Simulation summary

[HSE06@PBE] Ag4 Ba1 O4 Sr1 (C2, no. 5): calculated band gap = 2.68 eV
[PET-OMat-S+D3(BJ) (machine-learned potential)] Cs1 In1 S3 (P2₁/c, no. 14) (remark: without LO-TO splitting): ω_max(Γ) = 460 cm⁻¹
[MACE-MPA-0 (machine-learned potential)] B2 Mg3 S6 (Pnnm, no. 58): bulk modulus B = 59 GPa
[optB88-vdW] Na4Br3Cl (Pm-3m): mean atomic volume = 25.7 Å^3/atom
[r2SCAN+rVV10] CsLiSnN2 (P-4m2): effective mass of electrons = 0.23 m₀
[PBE+D3(BJ)] Cl4 Cu1 Ga1 (P2/m, no. 10): lowest zone-center optical phonon frequency (negative if imaginary) = -27.77 cm⁻¹
[LDA] Nb2WVO8 (Cmm2), -1.5% biaxial strain in the (001) plane: net spin moment = 0.19 Bohr magnetons per atom
[WC] carborundum (P6₃/mmc, no. 194): mean atomic volume = 8.5 Å^3/atom; vs expt.: SiC (R3m): volume 10.33 Å³/atom (diffraction)
[r2SCAN] PtPd3CuAl3 (P4mm), -3.6% biaxial strain in the (100) plane, other dimensions held: mean nearest-neighbour (NN) spacing = 2.547 angstrom, d_min(Pt–first shell) = 2.530 angstrom, distance from platinum to the furthest atom in its first coordination sphere = 3.026 angstrom
[rev-vdW-DF2] h-BN (P63/mmc), +1.5% uniaxial strain along [1-100]: mean atomic volume = 9.0 Å^3/atom; vs expt.: unstrained BN (P63/mmc): volume 9.04 Å³/atom (diffraction)
[r2SCAN] Zr2N2O (I4/mmm) (remark: doubtful): effective mass of electrons = 0.37 m₀
[r2SCAN] ScNiP (F-43m): E_form = -1.15 eV per atom